Simulation summary

compound & space group & system & method & result & experiment \\
\hline
strontium tin sulfide SrSnS3 & R-3c, rhombohedral & - & HSE06 & computed VBM–CBM gap 1.04 eV & - \\
intermetallic Fe5Al3 & Im-3m, cubic & - & r2SCAN+rVV10 & net magnetization 1.49 Bohr magnetons per atom & - \\
aluminum tin selenide Al2SnSe & I-42d, tetragonal & - & PBEsol & frequency of the lowest Γ-point optical mode (negative values denote imaginary frequencies) 59.26 1/cm & - \\
K2GaYO4 & P2/m & - & PBEsol & direction-averaged optical dielectric constant 3.862; zero-frequency electronic refractive index (directional average) 1.965 & - \\
Cs2RbIrO6 & Fm-3m & - & HSE06 & computed minimum direct band gap 1.530 eV & - \\
Mg2Cd3S3Se2 & R3m & +1.5% biaxial strain in the (0001) plane & r2SCAN & cell volume per atom 26.1 Å³/atom & - \\
Mg4ZnO5 & I4/mmm & +2.4% biaxial strain in the (001) plane & HSE06+BSE & 589 nm refractive index with excitonic contributions included 1.911 & - \\
AlIn2P2Sb & P3m1, trigonal & lattice fixed to that of In2AlP2As & TASK & computed VBM–CBM gap 1.56 eV & - \\
In2Te5 (diindium pentatelluride) & I4/m, tetragonal & (001) biaxial strain, ε = -4.5% & PET-OMAD-S (machine-learned potential) & strain energy per atom 26.76 meV per atom; average in-plane stress (tensile positive) -3.337 GPa & - \\
CaNa2GeCl6 & R3, rhombohedral & - & r2SCAN & direction-averaged hole mass m_h (harmonic mean) 2.962 m0 & - \\
Au3Sn2In & P-6m2 & - & PET-OMat-S (machine-learned potential) & cell volume per atom 23.8 Å³/atom & - \\
delafossite copper gallium oxide & - & - & N12 & cell volume per atom 10.9 Å³/atom & volume 11.32 Å³/atom (diffraction) \\